Simulation summary

Compound	Space group	Theory	Computed energy gap [eV]	experiment
tetragonal ordered Mg0.5Zn0.5SiP2	I-4	HSE06	2.01	-
alpha-aluminium oxide	-	HSE06	8.16	band gap = 9.0 eV
orthorhombic ordered Sr0.5Ca0.5PbO3	Pmc21	HSE06	1.55	-
gamma-Ca2SiO4	Pnma	r2SCAN+U	4.80	-